ZrW2 (Fd-3m); DFT (PBEsol); cell volume per atom 18 Å3/atom [lab value: volume = 18.36 Å³/atom (diffraction)]
monoclinic Ni2FeMn (C2/m); DFT (PBEsol) (remark: not the ground state); DOS within ~0.2 eV of EF 1.547 states/eV per atom; mean magnitude of the group velocity on the Fermi surface 2.154 10⁵ m/s; spin polarization ratio near the Fermi energy 8.77 %; maximum local spin moment 2.146 Bohr magnetons
trigonal ordered Ge0.5Sn0.5S1.5Se0.5 (P3m1); r2SCAN+D3(BJ); cell volume per atom 22 Å3/atom
orthorhombic NiIr3O6 (Cmmm); PBE+U; cell length a 7.235 Å; unit-cell edge length b 10.10 Å; unit-cell edge length c 3.150 Å
trigonal AlGaInN3 (P3m1), +1.2% uniaxial strain along [0001]; PET-MAD-S 1.6 (machine-learned potential); ΔE vs. the undeformed cell 1.640 meV per atom; uniaxial normal stress (compression negative) 3.587 GPa
orthorhombic InPd2Sb (Pmma); DFT (PBE); cell volume per atom 20 Å3/atom
monoclinic ordered Ge1.5Si1.5N4 (Pm); DFT (PBEsol); electron effective mass 0.38 mₑ
AgAu2N (P4/mmm), +1% biaxial strain in the (001) plane, other dimensions held; HSE06+D3(BJ); theoretical direct gap Eg,dir 1.253 eV
rhombohedral ordered GaP0.5As0.25Sb0.25 (R3m); GFN1-xTB (tight binding); bulk elastic modulus 62 GPa
rock-salt GaTe (Fm-3m), at 4 GPa; DFT-LDA; cell volume per atom 22 Å3/atom [lab value: GaTe (C2/m) at ambient pressure: volume = 29.94 Å³/atom (diffraction)]
orthorhombic Ti2AlTlS6 (Pmm2); DFT (PBE) (remark: doubtful: it relaxed to a cell whose proportions differ from the given one's by over 8%); bulk elastic modulus 18 GPa
monoclinic Pt4Ni4Ge3Ti5 (Pm); DFT (PBEsol); enthalpy of formation -0.6 eV per atom
defect chalcopyrite Al2HgS4; DFT (PBEsol); cell volume per atom 22 Å3/atom [lab value: volume = 22.07 Å³/atom (diffraction)]
AgO (P42/mmc), +1.5% biaxial strain in the (001) plane; DFT (r2SCAN) (remark: without LO-TO splitting); top zone-centre optical mode 462 cm^-1
rhombohedral InCu (R-3m), at 10 GPa; DFT-LDA; cell volume per atom 15 Å3/atom
orthorhombic Sn2LaKO6 (Pmm2); DFT (r2SCAN); Debye temperature derived from elastic moduli 539.6 K
tetragonal ZnCaO2 (P-4m2); PBE+D3(BJ); hole effective mass (harmonic mean over directions) 1.885 mₑ
cubic C (Ia-3); PBE+D3; cell volume per atom 6 Å3/atom [lab value: C (Fd-3m): volume = 5.67 Å³/atom (diffraction)]
rhombohedral Ga2InScO6 (R3); MACE-MPA-0 (machine-learned potential); cell volume per atom 11 Å3/atom
ZnGeCSe (I212121); DFT (PBE) (remark: doubtful: it includes the strain energy of another functional's geometry); enthalpy of formation 0.2 eV per atom
3C-SiC (F-43m); GW (G0W0@PBEsol); theoretical direct gap Eg,dir 5.576 eV [lab value: smallest direct gap = 6.0 eV (cubic, 300 K)]
rock-salt YSe (Fm-3m); DFT-LDA; enthalpy of formation -1.9 eV per atom
trigonal ordered NbS0.5Se1.5 (P3m1); PBE+D3(BJ); cell volume per atom 21 Å3/atom
NiAs-type NiBi (P63/mmc), +0.8% biaxial strain in the (11-20) plane; DFT (PBEsol); perpendicular strain ε⊥ along the (11-20) normal -0.880 %
monoclinic H4CaMgO4 (C2/m); HSE06@PBE; theoretical direct gap Eg,dir 5.914 eV
alpha-cristobalite SiO2 (P41212), -0.5% uniaxial strain along [001]; Tersoff (force field); cell volume per atom 15 Å3/atom [lab value: unstrained SiO2 (P41212): volume = 14.36 Å³/atom (301 K, diffraction)]
cubic MnFe (Pm-3m); DFT (r2SCAN); D_calc 7.803 g/cm^3; ⟨dNN⟩ 2.483 Å; cell length a 2.867 Å; average Mn-site bond length (8 nearest neighbors) 2.483 Å
trigonal PdCoFe (P3m1), -1% uniaxial strain along [0001]; EAM (force field); ΔE vs. the undeformed cell 0.873 meV per atom; uniaxial normal stress (compression negative) -2.194 GPa
cubic ordered Sn0.5Ge0.5 (F-43m); DFT-LDA; VRH shear modulus G 37.18 GPa; Hill Young's modulus EH 91.26 GPa; elastic constant C11 91.87 GPa; elastic constant C12 37.73 GPa; elastic constant C44 45.99 GPa
TiNbN2 (P4/mmm), -2% uniaxial strain along [100]; rVV10 (remark: doubtful); ΔE vs. the undeformed cell 3.808 meV per atom
hexagonal ordered W0.75Mo0.25Se2 (P-6m2); DFT (r2SCAN); theoretical direct gap Eg,dir 1.319 eV
trigonal SnO2 (P3121); hybrid DFT (HSE06) (remark: doubtful: it includes the strain energy of another functional's geometry); energy per atom referenced to the P3221 structure 0.10 meV per atom